Calculated properties

- C15H10CsNO4 (P21, No. 4): r2SCAN+rVV10 mean net atomic charge of Cs from Bader analysis 0.91 e, mean net atomic charge of C from Bader analysis 0.32 e, mean net atomic charge of O from Bader analysis -1.26 e, mean net atomic charge of N from Bader analysis -1.25 e, mean net atomic charge of H from Bader analysis 0.06 e
- Nb4Ni2N (Fd-3m): r2SCAN meta-GGA main component Vzz of the EFG tensor at Ni -3.55 ×10²¹ V/m², asymmetry parameter η of the Ni EFG tensor 0.00, Ni NQCC (absolute value) 13.9 MHz, highest Ni NQR frequency 6.96 MHz, main component Vzz of the EFG tensor at N 0.28 ×10²¹ V/m², asymmetry parameter η of the N EFG tensor 0.00
- Ni2HfSi (P63/mmc): r2SCAN meta-GGA real permittivity ε′ at 633 nm 4.8, imaginary part of the relative permittivity at 633 nm 13
- Ca2N (R-3m, No. 166): r2SCAN+rVV10 ωp 2.82 eV, Fermi velocity vF (rms) 5.20 ×10⁵ m/s, product of resistivity and mean free path 32.2 ×10⁻¹⁶ Ω m², minimum plasma frequency 0.90 eV, largest principal plasma frequency 3.39 eV, product of resistivity and electron mean free path along the most favourable axis 22.2 ×10⁻¹⁶ Ω m² [observed: plasma energy 2.78 eV (Drude-Lorentz fit to reflectivity)]